Computed values

TbPt7Ge2 [I4/mmm, tetragonal]
functional: r2SCAN
bulk elastic modulus: 195 GPa

LaNi2SbO6 [P-1, triclinic]
functional: r²SCAN+U+rVV10
bulk elastic modulus: 138 GPa

Ta3Pd2 [I4/mmm, tetragonal]
functional: r2SCAN
bulk elastic modulus: 212 GPa

HoVO3 [Pnma]
functional: r²SCAN+U
bulk elastic modulus: 206 GPa

InAlN2 [Pna21, orthorhombic]
functional: r2SCAN
bulk elastic modulus: 174 GPa

Pd4Au3 [R-3m, rhombohedral]
functional: r2SCAN
bulk elastic modulus: 168 GPa

Zr2CuSi2 [C2/m, monoclinic]
functional: r²SCAN+rVV10
bulk elastic modulus: 156 GPa

SrNiGa3 [I4mm, tetragonal]
functional: r2SCAN
bulk elastic modulus: 72 GPa

α-lithium iridate [C2/m, monoclinic]
functional: r2SCAN
bulk elastic modulus: 134 GPa
measured: bulk modulus 106 GPa (single crystal, synchrotron single-crystal XRD to 3.8 GPa)

Zr6C5O [C2/m]
functional: r2SCAN
bulk elastic modulus: 227 GPa

NbCuSi2 [P4/nmm, tetragonal]
functional: r2SCAN
bulk elastic modulus: 173 GPa

YSc2Mg2 [Cmcm, orthorhombic]
functional: r2SCAN
bulk elastic modulus: 48 GPa

Zr4Cu3As8 [P-4m2, tetragonal]
functional: r2SCAN
bulk elastic modulus: 117 GPa

GaAl3As4 [I-42m, tetragonal]
functional: r²SCAN+rVV10
bulk elastic modulus: 77 GPa

lanthanum aluminum germanide [I41md, tetragonal]
functional: r²SCAN+rVV10
bulk elastic modulus: 78 GPa

Ru63Cu [Fmm2, orthorhombic]
functional: r2SCAN
bulk elastic modulus: 336 GPa

HfAu2Zn [Fm-3m, cubic]
functional: r2SCAN
bulk elastic modulus: 154 GPa

RbAuS3 [C2/c, monoclinic]
functional: r²SCAN+rVV10
bulk elastic modulus: 18 GPa

HfRhSi [Pnma, orthorhombic]
functional: PBEsol
bulk elastic modulus: 205 GPa

CsSmO2 [P63/mmc, hexagonal]
functional: r2SCAN
bulk elastic modulus: 81 GPa

CaZnSiO4·H2O [Cc]
functional: r2SCAN
bulk elastic modulus: 97 GPa

Al24TiB7N32 [P1, triclinic]
functional: r2SCAN
bulk elastic modulus: 205 GPa

BaPd3Cu2 [P6/mmm, hexagonal]
functional: r2SCAN
bulk elastic modulus: 105 GPa

BaRu2Ge2 [Fddd]
functional: r2SCAN
bulk elastic modulus: 104 GPa